Computed values

Ga₂Ge₄MgMn₆ [P6/mmm] by DFT (r2SCAN) → largest local moment 3.25 Bohr magnetons, volume magnetization μ_0M 0.00 T, abs((N_↑ − N_↓)/(N_↑ + N_↓)) at E_F 0.0 %, energy by which FM order is favored over the best competing order -17 meV per magnetic atom
Eu₂PdTl [P4/mmm] by r2SCAN+U → valence energy difference E(3+) − E(2+) 0.85 eV per ion, (V_divalent − V_trivalent)/V_divalent 9.6 %
silver(II) fluoride [P4₁2₁2] by hybrid DFT (HSE06) → largest local moment 0.60 Bohr magnetons, volume magnetization μ_0M 0.00 T [lab value: AgF2 (Pbca): ordered moment 0.7 μB (for Ag)]
CeNiGe [P63/mmc] by DFT-PBEsol → Hubbard-I promotion energy of an f electron into empty conduction states 1.1 eV
AgCsCu₂Se₂ [C2/m] by DFT-PBE → ΔE_f -0.47 eV/atom
CRe₂Si [P6₃/mmc] by DFT (r2SCAN) → net magnetization 0.00 μ_B/atom
MgPtBr6 [Pnn2] by r2SCAN+rVV10 → atomic volume 27.1 A^3/atom
MnOs₃Ru [P2/m] by DFT (r2SCAN) → atomic volume 13.8 A^3/atom
hafnium tetrafluoride [Cmcm] by DFT (r2SCAN) → ΔE_f -4.03 eV/atom [lab value: HfF4 (C2/c): formation enthalpy -1932 kJ/mol]
platinum dibismuthide [P3̄m1] by r2SCAN+rVV10 → ΔE_f -0.21 eV/atom
MoOCl3 [P-421m] by r2SCAN+U+rVV10 → ΔE_f -1.27 eV/atom [lab value: MoOCl3 (phase not stated): formation enthalpy -623.08 kJ/mol]
Sc6Zr2Fe [I4/mmm] by DFT-PBEsol → net magnetization 0.00 μ_B/atom